Calculated properties

Within HSE, cubic LaAc3Fe4O12 in Im-3m, no. 229 is found to have a maximum magnetic moment on an individual atom of 3.94 Bohr magnetons, a saturation magnetic polarisation Js of 0.00 T and a magnetic energy difference ΔE = E_other − EFM (lowest-energy other order) of -286 meV per magnetic atom.

When LiIrB (Fddd) is measured, the volume is 12.21 Å³/atom (diffraction). Within GGA-PBE, orthorhombic LiIrB in Fddd, no. 70 is found to have a cell volume per atom of 12 Å^3/atom.

Within r²SCAN, tetragonal Rb3Zr2F11 in I4/mmm, no. 139 is found to have a calculated VBM–CBM gap of 7.3 eV.

EuAuSi in P63/mmc was studied in r²SCAN, where its shear modulus equals 33 GPa and its Young's modulus of elasticity equals 86 GPa.

Within r²SCAN, trigonal LiEuYF6 in P312, no. 149 is found to have a density of 4.36 g/cm³, an energy relative to competing phases of 116 meV atom⁻¹ and an atomization energy per atom of 5.41 eV/atom.

NdPt2Al in R-3m was studied in GGA-PBE (remark: 4f moments left out), where its net magnetic moment μ equals 0.0 μB/atom.

trigonal Sr2CO4 in P-3m1, no. 164 was studied in r²SCAN, where its density equals 4.61 g/cm³, its energy relative to competing phases equals 184 meV atom⁻¹ and its atomization energy per atom equals 5.65 eV/atom.

Within r²SCAN+U, tetragonal Mn7O8 in P-42m, no. 111 is found to have a density of 4.12 g/cm³.

LiNi2Ga in Fm-3m was studied in r²SCAN, where its density equals 7.23 g/cm³, its atomization energy per atom equals 3.74 eV/atom and its N(EF) equals 0.34 per eV per atom.

monoclinic Tl2HgBr4 in P2_1, no. 4 was studied in HSE, where its calculated smallest direct gap equals 3.11 eV.

Within r²SCAN, orthorhombic Fe2NiB in Pnma, no. 62 is found to have a net magnetic moment μ of 1.3 μB/atom.

tetragonal Ca2NiN2 in I4/mmm, no. 139 was studied in GGA-PBE, where its calculated VBM–CBM gap equals 0.3 eV.

rhombohedral WF3 in R-3c, no. 167 was studied in r²SCAN+U+rVV10, where its density equals 7.33 g/cm³ and its energy relative to competing phases equals -42 meV atom⁻¹.

Within HSE06+D3, rhombohedral LiSnF3 in R-3, no. 148 is found to have a calculated VBM–CBM gap of 5.0 eV.

Within r²SCAN, tetragonal ThScSi in I4/mmm, no. 139 is found to have a ΔEf of -0.6 eV/atom.

Within r²SCAN+rVV10, Na2ZnGeSe4 in I-4 is found to have a net magnetic moment μ of 0.0 μB/atom.